formula & symmetry & case & functional & remark & result & experimental value \\
\hline
rocksalt PbSe & Fm-3m, No. 225 & +1.5% biaxial strain in the (001) plane & DFT-PBE & - & volume 31.1 Å^3/atom & unstrained PbSe (Fm-3m): volume 28.45 Å³/atom (120 K, diffraction) \\
VMoC & I-4m2, No. 119 & - & DFT (r2SCAN) & doubtful & c-axis Drude plasma frequency 2.073 eV & - \\
TiSb2 & I4/mcm, No. 140 & +1.5% biaxial strain in the (001) plane, other dimensions held & DFT-PBEsol & - & elastic strain energy 7.102 meV/atom; average in-plane stress (tensile positive) 3.443 GPa & - \\
B2 CoGa & Pm-3m & - & DFT-PBEsol & - & bulk modulus B 201 GPa & - \\
LiBeSb & P4/nmm & - & mBJ & - & harmonic mean of the directional hole effective masses 0.257 m_0 & - \\
NbCuRhAl & P4mm, No. 99 & - & DFT-PBEsol & - & density of states within about 0.2 eV of the Fermi energy 0.623 states/eV per atom; mean Fermi velocity ⟨v_F⟩ 4.050 10⁵ m/s; G_H 92.57 GPa; modulus of elasticity (Hill average) 238.8 GPa; elastic stiffness coefficient c11 295.4 GPa; elastic stiffness coefficient c12 133.2 GPa & - \\
ordered BaTe0.75Se0.25 & Pm-3m, No. 221 & - & DFT-PBEsol & - & formation energy per atom -1.84 eV/atom & - \\
ScCu2Si2 & I4/mmm, No. 139 & - & DFT-PBEsol & - & elastic stiffness coefficient c33 246.3 GPa; elastic stiffness coefficient c44 87.12 GPa; polycrystalline Poisson's ratio ν (Hill average) 0.270; longitudinal acoustic velocity (polycrystalline average) 6.591 km/s; v_t (polycrystal) 3.700 km/s; Debye temperature Θ_D from the average sound velocity 505.2 K & - \\